r²SCAN predicts that the (010) surface plane of CaCoSi2 (space group Pbcm) (spin polarisation off) has a work function φ of 3.35 eV.
r²SCAN gives the (021) surface plane of VRu2Ir2 (space group C2/c) a work function φ of 4.97 eV.
GGA-PBEsol predicts that the (131) surface plane of TiTa3Si2 (space group Cmmm) has a work function φ of 4.42 eV.
GGA-PBEsol predicts that the (10-10) surface plane of hexagonal UPt3 has a work function φ of 4.86 eV.
r²SCAN gives the (11-22) surface plane of hexagonal Laves phase MoBe2 a work function φ of 4.45 eV.
r²SCAN gives the (132) surface plane of Sc4WRu5 (space group P4/m) a work function φ of 3.62 eV.
r²SCAN gives the (10-10) surface plane of V4Mo3Tc (space group R-3m) a work function φ of 4.04 eV.
r²SCAN predicts that the (100) surface plane of Fe5Co6Si (space group Immm) has a work function φ of 4.89 eV.
r²SCAN predicts that the (01-18) surface plane of Fe4CoGa2 (space group R-3m) has a work function φ of 4.23 eV.
r²SCAN gives the (111) surface plane of ω-FeCu2Al7 (spin polarisation off) a work function φ of 4.24 eV.
r²SCAN gives the (11-20) surface plane of Sc2ZrWRu4 (space group R-3m) a work function φ of 4.21 eV.
r2SCAN+rVV10 gives the (0001) surface plane of K4Ba5Pt4Zn4C12 (space group P-3m1) a work function φ of 2.68 eV.
r²SCAN gives the (100) surface plane of Pt a work function φ of 5.74 eV. Experimentally, it has a work function of 5.75 eV (fcc, (100) face).
r²SCAN predicts that the (201) surface of Pd2AuAl (space group P4/mbm) has a work function φ of 4.85 eV.
r2SCAN+rVV10 predicts that the (0001) surface plane of Ti9S28 (space group P321) has a work function φ of 5.38 eV.
r²SCAN predicts that the (10-10) surface plane of ScAg3Hg2 (space group P-62m) has a work function φ of 4.28 eV.
r²SCAN gives the (141) surface plane of Cr3B4 (space group Immm) a work function φ of 4.50 eV. Experimentally, Cr3B4 (Immm) has a work function of 3.14 eV (298 K).
r2SCAN+rVV10 predicts that the (110) surface of Ta (space group Im-3m) has a work function φ of 4.95 eV. In the lab, it shows a work function of 4.8 eV (bcc, (110) face).
r²SCAN gives the (321) surface of Th5AgIn2 (space group I4/mcm) a work function φ of 3.47 eV.
r²SCAN gives the (100) surface plane of Ni5Cu2Zn6 (space group I-43m) (spin polarisation off) a work function φ of 4.54 eV.
r²SCAN gives the (11-1) surface plane of OsSi2 (space group C2/m) a work function φ of 4.94 eV.
r²SCAN gives the (102) surface plane of FeCoSi2 (space group P21) a work function φ of 4.63 eV.
r²SCAN predicts that the (10-10) surface plane of KCo2Al9 (space group P6/mmm) (spin polarisation off) has a work function φ of 3.30 eV.
r²SCAN gives the (100) surface plane of Os2FeSb (space group Fm-3m) a work function φ of 4.64 eV.
r²SCAN predicts that the (100) surface plane of Mg2Ir5BeB2 (space group P4/mbm) has a work function φ of 4.50 eV.
r²SCAN predicts that the (010) surface plane of Be5O4Te (space group C2221) has a work function φ of 4.61 eV.
r²SCAN predicts that the (221) surface of Nb6PdAu (space group Pm-3) has a work function φ of 3.91 eV.
r²SCAN gives the (201) surface of TcGe (space group P213) a work function φ of 4.58 eV.
r2SCAN+rVV10 predicts that the (0001) surface of Sc2ZrN2 (space group R-3m) has a work function φ of 3.89 eV.
r²SCAN gives the (10-16) surface plane of Mg2RhTe3 (space group P63/mmc) a work function φ of 4.12 eV.
r²SCAN gives the (010) surface plane of YAu3 (space group Cmcm) a work function φ of 4.55 eV.
r2SCAN+rVV10 gives the (0001) surface plane of Sr5PtBi3 (space group P63/mcm) a work function φ of 3.16 eV.